Computed values

| crystal | symmetry | functional | compressional wave velocity v<sub>p</sub> [km/s] | transverse acoustic velocity [km/s] | Debye temperature T<sub>D</sub> [K] | lab value |
|---|---|---|---|---|---|---|
| L12 ZrRh<sub>3</sub> | - | BLYP | 5.50 | 3.01 | 393 | Debye temperature 436 K (calorimetric) |
| γ-CuI | F-43m | vdW-DF-cx | 3.33 | 1.57 | 174 | longitudinal speed of sound 2.797 km/s (zincblende, single crystal, 300 K, Hill average of single-crystal constants, ultrasonic pulse), Debye temperature 180 K |
| chalcopyrite CuInSe2 | I-42d | rev-vdW-DF2 | 3.87 | 1.91 | 216 | longitudinal speed of sound 3.77 km/s (diamond-like, literature experiment), transverse speed of sound 2.1 km/s (diamond-like, literature experiment), Debye temperature 221.9 K (chalcopyrite) |
| rhombohedral LuFe<sub>2</sub>O<sub>4</sub> | R-3m | AM05 | 5.77 | 2.83 | 415 | - |
| orthorhombic V<sub>2</sub>C | - | r2SCAN+rVV10 | 8.59 | 4.65 | 700 | V2C (phase not stated): Debye temperature 490 K (calorimetric, low-temperature specific heat) |
| scheelite-type CaWO<sub>4</sub> | - | SCAN | 4.83 | 2.50 | 353 | longitudinal speed of sound 4.697 km/s (tetragonal, 293 K, Hill average of measured adiabatic single-crystal elastic constants), transverse speed of sound 2.465 km/s (tetragonal, 295 K, Hill average of single-crystal elastic constants), Debye temperature 246.5 K (from elastic constants extrapolated to 0 K, counting 2 ions (Ca, WO4) per formula unit) |
| alpha-Cr | - | BLYP | 6.57 | 3.90 | 550 | longitudinal speed of sound 6608 m/s, or 6.608 km/s (293 K), transverse speed of sound 4005 m/s (293 K), Debye temperature 630 K (calorimetric, low-temperature limit) |
| tetragonal LaCoGe<sub>3</sub> | I4mm | BEEF-vdW | 4.70 | 2.69 | 332 | - |
| diamond-cubic Ge | Fd-3m | vdW-DF-cx | 4.99 | 3.02 | 348 | longitudinal speed of sound 5400 m/s, or 5.4 km/s (low frequency), transverse speed of sound 3.2 km/s (cubic), Debye temperature 370 K (diamond structure, approximate value) |
| tephroite (Mn<sub>2</sub>SiO<sub>4</sub>) | - | BEEF-vdW | 6.42 | 3.22 | 466 | longitudinal speed of sound 6.99 km/s (300 K, isotropic average, from elastic constants), transverse speed of sound 3.636 km/s (olivine, single crystal, 298 K, Hill average of single-crystal constants, resonance), Debye temperature 535.2 K (olivine, single crystal, 298 K, from elastic constants, Hill average of single-crystal constants, resonance) |
| tetragonal SrAuSi<sub>3</sub> | I4mm | LDA | 4.92 | 2.65 | 332 | Debye temperature 410 K (BaNiSn3 type, polycrystal, calorimetric, specific heat) |
| tetragonal EuIr<sub>2</sub>Si<sub>2</sub> | I4/mmm | vdW-DF2 | 4.35 | 2.64 | 325 | Debye temperature 270 K (single crystal, calorimetric, low-temperature specific heat) |
| α-Al2O3 | R-3c | vdW-DF-cx | 10.7 | 6.27 | 1008 | longitudinal speed of sound 11000 m/s (sapphire, average value), transverse speed of sound 6.37 km/s (at room temperature, by ultrasonic interferometry, on a polycrystal), Debye temperature 1040 K (corundum, approximate value) |
| hexagonal Pd<sub>2</sub>Si | - | rev-vdW-DF2 | 5.22 | 2.35 | 317 | Debye temperature 337 K (calorimetric, low-temperature specific heat) |
| cubic CsOs<sub>2</sub>O<sub>6</sub> | Fd-3m | MS2 | 5.88 | 3.41 | 461 | Debye temperature 232 K (β-pyrochlore) |
| Yb | Fm-3m | optB88-vdW | 2.04 | 1.13 | 103 | Yb (fcc, Fm-3m): longitudinal speed of sound 1820 m/s; Yb (phase not stated): Debye temperature 118 K (low-temperature value) |
| hexagonal close-packed Y | - | r2SCAN+D3 | 4.25 | 2.55 | 261 | longitudinal speed of sound 4.3 km/s, transverse speed of sound 2.38 km/s (293 K), Debye temperature 214 K (hexagonal) |
| monoclinic La<sub>2</sub>O<sub>2</sub>(SO<sub>4</sub>) | C2/c | AM05 | 5.33 | 2.65 | 369 | Debye temperature 360 K (powder, calorimetric, common value for Y, La and Eu compounds, +/-50 K, heat-pulse calorimetry) |
| orthorhombic Cs<sub>2</sub>CuCl<sub>4</sub> | Pnma | BEEF-vdW | 2.32 | 1.13 | 113 | - |
| Ti2AlN | P63/mmc | PBE+D3 | 8.76 | 5.39 | 757 | longitudinal speed of sound 8553 m/s (211 MAX phase), transverse speed of sound 5100 m/s (211 MAX phase), Debye temperature 692 K (211 MAX phase, calorimetric) |
| hcp Sc | - | r2SCAN+D3 | 6.00 | 3.54 | 401 | longitudinal speed of sound 5.57 km/s (polycrystal, transducer transit time), transverse speed of sound 3.07 km/s (polycrystal, transducer transit time), Debye temperature 360 K (compiled low-temperature limit) |
| Nb<sub>2</sub>AlC MAX phase | P6<sub>3</sub>/mmc | PBE+D3 | 7.33 | 4.34 | 588 | longitudinal speed of sound 7.12 km/s (by ultrasonic pulse echo, on a polycrystal), transverse speed of sound 4306 m/s (211 MAX phase), Debye temperature 577 K (polycrystal, from elastic constants, ultrasonic speeds of sound) |
| Mn5Si3-type Zr<sub>5</sub>Si<sub>3</sub> | - | rVV10 | 6.41 | 3.76 | 461 | Debye temperature 434 K (calorimetric, low-temperature specific heat) |
| pyrite-type NiSe<sub>2</sub> | Pa-3 | PBEsol | 4.96 | 2.62 | 342 | Debye temperature 297 K (calorimetric) |
| tetragonal rutile SnO<sub>2</sub> | - | optB86b-vdW | 6.66 | 3.57 | 499 | longitudinal speed of sound 6.91 km/s (polycrystal, ultrasonic), transverse speed of sound 3.4 km/s (cassiterite), Debye temperature 555 K (single crystal, from elastic constants, from ultrasonic elastic constants) |
| rock-salt RbCl | Fm-3m | LAK | 3.42 | 1.82 | 173 | longitudinal speed of sound 3.08 km/s (298 K), transverse speed of sound 1.653 km/s (rock salt, 300 K, Hill average of single-crystal elastic constants, ultrasonic pulse), Debye temperature 168.9 K (from elastic constants, ultrasonic elastic constants at low temperature) |
| YB6 | Pm-3m | PBE | 8.64 | 4.58 | 641 | Debye temperature 706 K (CaB6-type cubic, single crystal, calorimetric, low-temperature specific heat) |
| tetragonal PtHg<sub>2</sub> | P4/mmm | LDA | 3.26 | 1.46 | 174 | Debye temperature 167 K (tetragonal, from two-phase Hg63Pt37 sample, Mössbauer recoil-free fraction) |
| hexagonal PbTaSe<sub>2</sub> | P-6m2 | BEEF-vdW | 3.12 | 1.58 | 165 | Debye temperature 145 K (single crystal, calorimetric, low-temperature heat capacity) |
| heazlewoodite (Ni<sub>3</sub>S<sub>2</sub>) | - | optB88-vdW | 5.81 | 3.03 | 422 | - |
| osbornite (TiN) | - | r2SCAN+rVV10 | 10.3 | 6.14 | 956 | longitudinal speed of sound 9.4 km/s (Brillouin scattering), transverse speed of sound 5.72 km/s (Brillouin scattering), Debye temperature 636 K (B1, calorimetric, computed per mole of metal atoms, not per mole of all atoms, low-temperature specific heat) |
| γ-Si<sub>3</sub>N<sub>4</sub> | - | optB88-vdW | 12.6 | 7.99 | 1272 | longitudinal speed of sound 12.55 km/s (cubic spinel (gamma), ceramic, Brillouin scattering), transverse speed of sound 7.84 km/s (cubic spinel (gamma), ceramic, Brillouin scattering); Si3N4 (phase not stated): Debye temperature 1150 K |